DFT results

MACE-MPA-0 (machine-learned potential) run on Ga3Sc2AlP6 (P31m) finished: G_Hill = 24.98 GPa, E_Hill = 66.99 GPa, C11 = 103.2 GPa, C12 = 46.44 GPa, C13 = 56.22 GPa, C33 = 108.4 GPa
PET-OMAD-S (machine-learned potential) run on Ag2PdSn (Pmmn) finished: G_Hill = 31.65 GPa, E_Hill = 87.06 GPa, Poisson's ratio (Voigt–Reuss–Hill average) = 0.375, longitudinal sound speed in the polycrystalline material = 3.850 km/s, aggregate shear-wave velocity VS = 1.721 km/s, Debye temperature from elastic wave velocities = 224.3 K
PBE run on zinc-blende InSb (F-43m) (remark: doubtful) finished: G_Hill = 14.68 GPa, E_Hill = 38.86 GPa, C11 = 50.81 GPa, C12 = 29.64 GPa, C44 = 18.28 GPa, Poisson's ratio (Voigt–Reuss–Hill average) = 0.324; vs experimental value: shear modulus 22.1 GPa (isotropic average of measured elastic constants), Young's modulus 61.9 GPa (zincblende, isotropic polycrystal average), C11 64.7 GPa (cubic), C12 36.7 GPa (ZnS type, single crystal, adiabatic), C44 30.2 GPa (cubic, single crystal, 298 K), Poisson's ratio 0.27 (sphalerite)
PET-OMAD-S (machine-learned potential) run on In2Ga2AsN3 (Fmm2) finished: G_Hill = 52.97 GPa, E_Hill = 138.1 GPa, maximum zone-centre vibrational frequency of the computational cell = 557.2 cm⁻¹, alloy formation enthalpy from the P-4m2 parent compounds InGaAs2 and InGaN2 = 156.3 meV atom⁻¹